Pb<sub>2</sub>Si<sub>3</sub>C<sub>3</sub>Sn<sub>2</sub> [R3m, no. 160] | TPSS (remark: doubtful: it includes the strain energy of another functional's geometry) | E<sub>f</sub>: 0.28 eV per atom
Bi2O2S [I4/mmm], on the lattice of Bi2O2Se | DFT (PBE) (remark: doubtful) | orientationally averaged effective hole mass (harmonic average): 0.563 m_0
L12 Ni<sub>3</sub>Fe [Pm-3m, no. 221] | optB86b-vdW | density of electronic states g(E) within roughly 0.2 eV on either side of the Fermi level: 0.790 states/eV per atom | spin polarization ratio near the Fermi energy: -60.95 % | Hill shear modulus: 100.4 GPa | Young's modulus E in the Hill approximation: 259.6 GPa | stiffness matrix element C11: 294.9 GPa | stiffness matrix element C12: 165.7 GPa; vs experiment: C11 = 246 GPa (298 K), C12 = 153.8 GPa (rectangular parallelepiped resonance)
ordered In<sub>0.6</sub>Al<sub>0.4</sub>P [R3m, no. 160], +1.2% isotropic strain within the (0001) plane | GFN1-xTB (tight binding) | cell volume per atom: 24.7 Å^3/atom
ordered Sn<sub>0.5</sub>Ge<sub>0.5</sub>Te, two-dimensional structure, +1% in-plane biaxial strain | PET-MAD-S 1.6 (machine-learned potential) (remark: doubtful: it relaxed to a cell whose proportions differ from the given one's by over 8%; without LO-TO splitting) | highest-frequency Γ mode without LO–TO splitting: 186 cm⁻¹
RuPdGe [P4/nmm, no. 129], +3% isotropic strain within the (001) plane | DFT (PBE) | cell volume per atom: 16.0 Å^3/atom
trirutile CoTa<sub>2</sub>O<sub>6</sub>, +0.75% [100] uniaxial strain | DFT (PBEsol) | magnetic moment: 0.33 μB/atom
alpha-Ga2O3 [R-3c] | DFT (PBEsol) | computed band gap: 2.67 eV; vs experiment: band gap = 5.1 eV (α, corundum)
Hf2MgCaP4 [P4/mmm] | DFT (PBE) | ρ<sub>calc</sub>: 5.835 g/cc | mean NN distance: 2.674 Å | lattice parameter along the a axis: 5.386 Å | unit-cell parameter c: 5.348 Å | ⟨d⟩ from the Hf site to its 6 NNs: 2.687 Å
HgPb<sub>2</sub>TeO<sub>6</sub> [Fm-3m, no. 225] | DFT (PBE) (remark: without LO-TO splitting) | highest-frequency Γ mode without LO–TO splitting: 698 cm⁻¹
Li2Cd2NSb [R3m] | DFT (PBE) | density of electronic states g(E) within roughly 0.2 eV on either side of the Fermi level: 0.195 states/eV per atom
SnGe [F-43m] | DFT (PBE) | bulk elastic modulus: 44 GPa
SiO2 [P6222] | PBE+D3(BJ) (remark: doubtful: it includes the strain energy of another functional's geometry) | total-energy difference E − E_I-4m2: -60.40 meV/atom
cubic Mg<sub>2</sub>Ge | WC | E<sub>f</sub>: -0.29 eV per atom; vs experiment: formation enthalpy = -114 kJ/mol
NaNiO<sub>2</sub> [P2<sub>1</sub>/c, no. 14], (001) biaxial strain, ε<sub>∥</sub> = +3%, ε<sub>⊥</sub> = 0 | DFT (PBEsol) (remark: doubtful) | density of electronic states g(E) within roughly 0.2 eV on either side of the Fermi level: 0.152 states/eV per atom | spin polarization ratio near the Fermi energy: 89.05 %
ZrVN<sub>2</sub> [Pmmm, no. 47] | DFT (PBE) | longest Zr bond length in the first coordination shell: 2.222 Å
Li<sub>8</sub>GeO<sub>6</sub> [R-3, no. 148] | rigid-ion Morse (force field) | lowest zone-centre optic mode frequency (negative when imaginary): 162.6 cm⁻¹
tetragonal KNbO<sub>3</sub>, +1.5% isotropic strain within the (001) plane | DFT (PBE) | energy difference ΔE with respect to the unstrained lattice: 5.388 meV/atom | mean biaxial stress (tension positive): 4.257 GPa
ordered Ge<sub>0.5</sub>Si<sub>0.5</sub>O<sub>2</sub> [P2<sub>1</sub>, no. 4], -0.8% [001] uniaxial strain | PBE0@PBE | computed E<sub>g</sub> (direct): 6.883 eV
ordered Al<sub>0.5</sub>Ga<sub>0.5</sub>PSe<sub>4</sub> [C2, no. 5] | DFT (PBEsol) | average distance from the Se site to the atoms in its nearest-neighbour shell: 2.234 Å
Na<sub>2</sub>OsSe<sub>4</sub> [P-62m, no. 189] | SevenNet-l3i5 (machine-learned potential) | cell volume per atom: 22.8 Å^3/atom
B1 TiC, at p = 9 GPa | MEAM (force field) (remark: without LO-TO splitting) | highest-frequency Γ mode without LO–TO splitting: 687 cm⁻¹
ordered CuIn<sub>0.5</sub>Ga<sub>0.5</sub>O<sub>2</sub> [C2/m, no. 12] | DFT (PBEsol) (remark: doubtful) | orientationally averaged effective hole mass (harmonic average): 2.736 m_0
Al<sub>3</sub>PAsSb [P3m1, no. 156] | HSE06@PBE | computed E<sub>g</sub> (direct): 1.226 eV
ordered Ga<sub>1.5</sub>Al<sub>0.5</sub>O<sub>3</sub> [Cm, no. 8], +2% [010] uniaxial strain | DFT (PBEsol) | longest Al bond length in the first coordination shell: 1.810 Å | average lateral strain: -0.549 %
rocksalt NaBr, at p = 8 GPa | DFT (PBE) | computed band gap: 4.85 eV; vs experiment: NaBr (NaCl structure, Fm-3m) at ambient pressure: band gap = 7.5 eV (approximate value)
NbMoN<sub>2</sub> [P-3m1, no. 164], +1.5% isotropic strain within the (0001) plane | revPBE | density of electronic states g(E) within roughly 0.2 eV on either side of the Fermi level: 0.457 states/eV per atom
kyanite (Al2SiO5) [P-1], +3% uniaxial strain along [001], other dimensions held | DFT (PBEsol) | orientationally averaged effective hole mass (harmonic average): 2.417 m_0 | energy difference ΔE with respect to the unstrained lattice: 8.224 meV/atom | uniaxial stress (tension positive): 9.753 GPa
ZnZrO<sub>3</sub> [R3c, no. 161] | PBE0@PBE | computed E<sub>g</sub> (direct): 6.380 eV
CsTlHfF<sub>6</sub> [P3m1, no. 156] | r2SCAN meta-GGA (remark: doubtful: it includes the strain energy of another functional's geometry) | E<sub>f</sub>: -3.42 eV per atom
InGaBiI [P63mc] | DFT (PBEsol) | E<sub>f</sub>: -0.09 eV per atom
W<sub>2</sub>PtNi [C2/m, no. 12] | DFT (PBEsol) | computed band gap: 0.00 eV